DFT results

| Formula | Space group | Case | Functional | Result | expt. |
|---|---|---|---|---|---|
| TaV | No. 65 | - | PBE | lattice constant a 3.213 Å; lattice constant b 4.594 Å; lattice constant c 4.356 Å; density 11.98 g/cm³; mean distance to the nearest neighbour 2.706 Å; shortest distance between two atoms 2.706 Å | - |
| 4H-silicon carbide(10-10) | No. 186 | 5.4 Å thick hydrogen-passivated film | GLLB-SC | theoretical smallest direct gap 5.013 eV | bulk SiC (cubic, F-43m): smallest direct gap = 6.0 eV (300 K) |
| HfZrCN | R3m | (11-20) surface, 9.7 Å film | PBEsol | surface energy 3.4 J/m² | - |
| V4GaS8 | F-43m | (001) surface, 4.8 Å film | PBEsol | surface energy 0.4 J/m² | - |
| RuCuAl4(11-20) | No. 166 | film 4.1 angstroms in thickness | PBEsol | surface energy 1.5 J/m² | - |
| Ti3NbC2 | No. 44 | - | revPBE | density of states within about 0.4 eV of the Fermi level 0.621 states/eV per atom | - |
| PtPdSi2(001) | No. 11 | film 18.2 angstroms in thickness | MACE-MPA-0 (machine-learned potential) | surface energy 1.4 J/m² | - |
| WMo2S3Se3 | No. 8 | As_Se (next to 3 Mo), 1 out of 9 | PBE+D3(BJ) | substitution energy 1.3 eV | - |
| hexagonal niobium disilicide(0001) | - | film 8.8 angstroms in thickness | PBEsol | mean distance to the nearest neighbour 2.563 Å; distance between the film's outermost nuclei 6.600 Å; shortest distance between two atoms 2.540 Å | - |
| α-silicon nitride | - | V_N (q = 0) (site 2 of 4), simulation box of 28 atoms | LAK | net spin moment of the cell 1 μB; largest spin moment on one atom 0.120 μB | - |
| 3R-molybdenum ditelluride | No. 160 | sheet, 2L | PBE0@PBE | theoretical smallest direct gap 2.100 eV | bulk MoTe2 (P63/mmc): smallest direct gap = 1.03 eV (room-temperature photoluminescence) |
| TiH2 | - | (101) film, about 8 Å thick, with Cl for the outermost H | r2SCAN | density of states within about 0.2 eV of the Fermi level 0.369 states/eV per atom | - |